{"compound": "Sn3CSi2", "space_group": "Imm2", "method": "r2SCAN+rVV10", "mean density of states in a window of roughly ±0.2 eV centred on EF [states/eV per atom]": 0.242}
{"compound": "Y2ZrTaAs2", "space_group": "Immm", "method": "r2SCAN", "volume [Å³/atom]": 21.3}
{"compound": "B11 TiAg", "system": "+1.6% [110] uniaxial strain", "method": "r2SCAN", "mean density of states in a window of roughly ±0.2 eV centred on EF [states/eV per atom]": 0.388, "average Fermi velocity [10⁵ m/s]": 4.432, "E(ε) − E(0) [meV/atom]": 0.902, "stress along the uniaxial loading direction (positive for tension) [GPa]": 1.108}
{"compound": "Ge3Sn", "space_group": "P-3m1", "method": "PBEsol", "E_f [eV per atom]": 0.05}
{"compound": "BaSrNi2O6", "space_group": "Fm-3m", "method": "TM", "remark": "doubtful", "E_f [eV per atom]": -1.64}
{"compound": "MoFe3Si2", "space_group": "P4/mmm", "system": "+0.8% uniaxial strain along [001]", "method": "r2SCAN", "a [Å]": 2.708, "c [Å]": 9.032, "density ρ [g cm⁻³]": 8.011, "mean nearest-neighbour (NN) spacing [Å]": 2.384, "shortest Mo–neighbor distance in the first coordination shell [Å]": 2.625, "longest Mo–neighbour distance in the first coordination sphere [Å]": 2.708}
{"compound": "CaMgAu2Sn", "space_group": "I-4m2", "method": "HSE06", "theoretical energy gap [eV]": 0.00}
{"compound": "1T-HfSe2", "system": "-0.75% biaxial strain parallel to (0001)", "lab value": "HfSe2 (P-3m1): electron mobility = 1.589 cm²/(V s) (single crystal, Hall mobility, n-type, iodine-transported crystal, Hall effect)", "method": "PBEsol on HSE06 bands + SOC", "300 K electron mobility averaged over x, y and z [cm²/(V s)]": 40.57, "mean μe in the strained plane at 300 K [cm²/(V s)]": 50.05, "electron mobility perpendicular to the strained plane at 300 K [cm²/(V s)]": 21.60, "isotropically averaged hole mobility (T = 300 K) [cm²/(V s)]": 108.2, "mean mobility of holes parallel to the strained plane at 300 K [cm²/(V s)]": 143.2, "out-of-plane hole mobility at 300 K (normal to the strain plane) [cm²/(V s)]": 38.30}
{"compound": "cubic perovskite SrFeO3", "space_group": "Pm-3m", "system": "+4.5% uniaxial strain along [001]", "lab value": "unstrained SrFeO3 (Pm-3m): saturation moment per atom = 0.7 μB (in a saturating field, 4 K, pulsed-field magnetization along [111])", "method": "HSE06", "magnetization M [μB per atom]": 0.80}
{"compound": "Sn5C3Ge2", "space_group": "I-4m2", "method": "r2SCAN", "softest optical mode frequency at q = 0 (negative if unstable) [cm^-1]": 41.69}
{"compound": "K2ThCu2S4", "space_group": "C2/m", "method": "r2SCAN", "volume [Å³/atom]": 23.2}
{"compound": "As2SSe2", "space_group": "R-3m", "system": "-1.5% biaxial strain parallel to (0001)", "method": "HSE06+D3(BJ)", "volume [Å³/atom]": 20.3}